formula & space group & case & functional & remark & result & experiment \\
\hline
tetragonal MgZnGe2P4 & I-4 & - & PET-OMat-S (machine-learned potential) & - & atomic volume 21.5 Å³ per atom & - \\
monoclinic calcium metaantimonate (CaSb2O6) & C2/m & - & PET-MAD-S 1.6 (machine-learned potential) & - & atomic volume 14.0 Å³ per atom & CaSb2O6 (P-31m): volume 13.27 Å³/atom (294 K, diffraction) \\
tetragonal NiSn2 & I4/mcm & - & HSE06 & - & DOS within ~0.2 eV of EF 0.332 states/eV per atom & - \\
tetragonal CuGa2AsS2 & I-4m2 & - & r2SCAN & without LO-TO splitting & highest-frequency Γ mode without LO–TO splitting 349 cm^-1 & - \\
HfZrCGe & P-6m2 & - & TM & - & calculated E_gap 0.00 eV & - \\
tetragonal Sr2BaAl & P4mm & - & r2SCAN-L & - & DOS within ~0.2 eV of EF 0.840 states/eV per atom; ⟨vF⟩ 2.916 10⁵ m/s & - \\
orthorhombic Hg4SSe2Te & Amm2 & - & PBEsol & - & E_form -0.17 eV/atom & - \\
ZrTeS4 & P2/m & - & r2SCAN+D3(BJ) & - & atomic volume 23.8 Å³ per atom & - \\
orthorhombic Rb4I3BrF4 & Amm2 & uniaxial strain ε = +1% along [001] & r2SCAN & - & lowest zone-centre optic mode frequency (negative when imaginary) 26.38 cm^-1; average high-frequency dielectric constant 2.809; polarization-averaged long-wavelength refractive index 1.676 & - \\
orthorhombic Ag2HgSiS4 & Pmn2_1 & - & r2SCAN & - & lattice constant a 7.665 Å; b-axis lattice constant 7.040 Å; c lattice constant 6.636 Å; density ρ 5.311 g/cm^3; average nearest-neighbour interatomic distance 2.283 Å & - \\
orthorhombic BaCaMgTe3 & Cmcm & - & r2SCAN & without LO-TO splitting & highest-frequency Γ mode without LO–TO splitting 279 cm^-1 & - \\
monoclinic strontium dialuminate (SrAl4O7) & C2/c & under biaxial strain of +2% in the (001) plane & PBEsol+D3(BJ) & - & calculated E_gap 3.55 eV & SrAl4O7 (C2/c): optical gap 5.11 eV (powder, doped with 15% Dy3+, combustion synthesis, UV absorption) \\